First-principles data

Q: What does r2SCAN+rVV10 give for WRh2Al (P4/mmm)?
A: The volume per atom is 14 Å³ per atom.

Q: What does PBEsol+D3(BJ) give for chalcopyrite AgAlSe2 (I-42d) (at 1 GPa)?
A: The volume per atom is 23 Å³ per atom.
When AgAlSe2 (I-42d) at ambient pressure is measured, the volume is 23.83 Å³/atom (diffraction).

Task: estimate the TM result for YGaO2Se (P4mm) (remark: doubtful: the cell isn't fully relaxed).
Answer: volume per atom 16 Å³ per atom

Q: What does PBE0 give for TaNb3N4O4 (Cm)?
A: The volume per atom is 13 Å³ per atom.

Q: What does HSE06 hybrid DFT give for Cr5Ta (P6/mmm)?
A: The volume per atom is 13 Å³ per atom.

Task: estimate the PET-MAD-S 1.6 (machine-learned potential) result for GeSi5 (P3m1).
Answer: volume per atom 21 Å³ per atom

Task: estimate the r2SCAN+SOC result for V2Cu (Fmmm).
Answer: volume per atom 13 Å³ per atom

Q: What does OFR2 give for MgCdO2 (C2/c)?
A: The volume per atom is 12 Å³ per atom.

Task: estimate the HSE06 hybrid DFT result for HfCoNiSi3 (R3m) (-1% biaxial strain in the (0001) plane).
Answer: volume per atom 14 Å³ per atom

Q: What does r2SCAN meta-GGA give for MnCoNiIn (F-43m)?
A: The volume per atom is 14 Å³ per atom.

Task: estimate the GGA-PBEsol result for Ca3Pt2Au (P4/mmm).
Answer: volume per atom 21 Å³ per atom

Task: estimate the rVV10 result for HfZrNbTe6 (P3m1) (-0.8% biaxial strain in the (0001) plane).
Answer: volume per atom 30 Å³ per atom

Q: What does MACE-MPA-0 (machine-learned potential) give for Ti2CrMo3 (R-3m)?
A: The volume per atom is 16 Å³ per atom.

Q: What does HISS give for CuNiSn4 (R-3m)?
A: The volume per atom is 21 Å³ per atom.

Q: What does GGA-PBEsol give for Sc4Au3In (R-3m) (-2% biaxial strain in the (10-10) plane)?
A: The volume per atom is 19 Å³ per atom.

Q: What does HSE06 hybrid DFT give for Zr3W (Immm)?
A: The volume per atom is 21 Å³ per atom.

Q: What does GGA-PBEsol give for CuF3 (R-3c) (-1.2% (10-10) biaxial strain)?
A: The volume per atom is 12 Å³ per atom.

Q: What does MACE-MPA-0+D3(BJ) (machine-learned potential) give for NaLiO (F-43m)?
A: The volume per atom is 11 Å³ per atom.

Task: estimate the PET-OMat-S+D3(BJ) (machine-learned potential) result for BeZnS2 (Pmc2_1).
Answer: volume per atom 17 Å³ per atom

Task: estimate the HISS result for Sc2TiO (Cmmm).
Answer: volume per atom 16 Å³ per atom

Q: What does HSE06 hybrid DFT give for Cs2SiClBr5 (I4mm)?
A: The volume per atom is 36 Å³ per atom.

Task: estimate the PET-OMAD-S (machine-learned potential) result for SrSn2Te3 (P-3m1).
Answer: volume per atom 33 Å³ per atom

Q: What does PBEsol+D3 give for Hg5S2Se3 (Imm2)?
A: The volume per atom is 27 Å³ per atom.

Task: estimate the CHGNet 0.3.0 (machine-learned potential) result for NaRhF6 (R-3).
Answer: volume per atom 15 Å³ per atom

Task: estimate the GGA-PBEsol result for Cu2FeBr4 (I-42m).
Answer: volume per atom 24 Å³ per atom

Q: What does DFT-LDA give for Si3Se4 (Pbam) (remark: doubtful: it relaxed to a cell whose proportions differ from the given one's by over 8%)?
A: The volume per atom is 20 Å³ per atom.

Q: What does r2SCAN meta-GGA give for BaSr3Zn4In4 (Pm)?
A: The volume per atom is 27 Å³ per atom.

Task: estimate the r2SCAN meta-GGA result for CsRb5Au2Br4 (C2/m).
Answer: volume per atom 43 Å³ per atom

Task: estimate the WC result for BaMgAsH (P3m1).
Answer: volume per atom 22 Å³ per atom

Q: What does GGA-PBEsol give for Ca3VN3 (Cmcm)?
A: The volume per atom is 16 Å³ per atom.
Experimentally, it has a volume of 16.02 Å³/atom (diffraction).

Task: estimate the AM05 result for Ti4AuAg (P4/mmm).
Answer: volume per atom 17 Å³ per atom

Task: estimate the r2SCAN meta-GGA result for SrC2 (C2/m).
Answer: volume per atom 19 Å³ per atom
As measured, SrC2 (I4/mmm) has a volume of 19.09 Å³/atom (diffraction).